Calculated properties

crystal  symmetry  system  theory  remark  result  experimental value
Ru4Ni2AlIn5  I4/mmm  -  GGA-PBEsol  -  mean density of states in a window of roughly ±0.4 eV centred on E_F 0.738 states/eV per atom; polycrystalline shear modulus in the Voigt-Reuss-Hill approximation 73.83 GPa; Hill-averaged Young's modulus 193.8 GPa; elastic stiffness constant C11 291.2 GPa; elastic stiffness constant C12 85.41 GPa; elastic stiffness constant C13 135.6 GPa  -
GaAl2NAs2  Imm2  -  MS-PBEl  -  mean density of states in a window of roughly ±0.4 eV centred on E_F 0.031 states/eV per atom  -
ScPtNiIn  I-4m2  -  HISS  -  mean density of states in a window of roughly ±0.4 eV centred on E_F 0.381 states/eV per atom; highest Γ-point phonon frequency of the simulation cell 252.9 1/cm  -
TiNiPt3  Cm  -  GGA-PBEsol  -  mean density of states in a window of roughly ±0.4 eV centred on E_F 1.179 states/eV per atom; polycrystalline shear modulus in the Voigt-Reuss-Hill approximation 86.86 GPa; Hill-averaged Young's modulus 233.4 GPa; highest Γ-point phonon frequency of the simulation cell 225.1 1/cm; energy of mixing ΔE_mix (reference states: TiNi4 and TiPt4, both in space group I4/m) -37.28 meV/atom; ν_VRH 0.344  -
MnRu2Sn  P4/mmm  -  DFT-LDA  -  mean density of states in a window of roughly ±0.4 eV centred on E_F 0.533 states/eV per atom; spin polarization around the Fermi energy 50.71 %; largest local spin magnetic moment μ_spin 3.096 Bohr magnetons  MnRu2Sn (Fm-3m): ordered moment = 3.4 μB (for Mn, 15 K, neutron powder diffraction)
Sc6CoNi3Zn2  I4mm  -0.8% (001) biaxial strain  optB88-vdW  -  mean density of states in a window of roughly ±0.4 eV centred on E_F 0.727 states/eV per atom  -
Fe6AlGaSi4  I4/mmm  -  HSE06 hybrid DFT  -  mean density of states in a window of roughly ±0.4 eV centred on E_F 0.186 states/eV per atom  -
Ag4Al3  Immm  -  AM05  -  mean density of states in a window of roughly ±0.4 eV centred on E_F 0.260 states/eV per atom  -
LaLuAg2Cu2Zn6  Imm2  +1.6% equibiaxial strain in (010), other strain components zero  HSE06 hybrid DFT  -  mean density of states in a window of roughly ±0.4 eV centred on E_F 0.415 states/eV per atom; strain-induced change in total energy 5.027 meV/atom; average in-plane normal stress (+ tensile, − compressive) 2.660 GPa  -
Ti4Bi2Sb5As  Amm2  -1.2% (010) biaxial strain  HSEsol  -  mean density of states in a window of roughly ±0.4 eV centred on E_F 0.261 states/eV per atom; strain-induced change in total energy 4.205 meV/atom; average in-plane normal stress (+ tensile, − compressive) -2.712 GPa  -
Ta10MoW  C2/m  -0.75% (001) biaxial strain  r2SCAN meta-GGA  -  mean density of states in a window of roughly ±0.4 eV centred on E_F 1.070 states/eV per atom; strain-induced change in total energy 1.671 meV/atom; average in-plane normal stress (+ tensile, − compressive) -2.134 GPa  -
FeBe3  P4/mmm  uniaxial [110] strain of +1.6%  GGA-PBEsol  not the ground state  mean density of states in a window of roughly ±0.4 eV centred on E_F 0.540 states/eV per atom; highest Γ-point phonon frequency of the simulation cell 598.0 1/cm; largest local spin magnetic moment μ_spin 1.065 Bohr magnetons; strain-induced change in total energy 1.795 meV/atom; uniaxial tensile stress (negative in compression) 3.680 GPa  -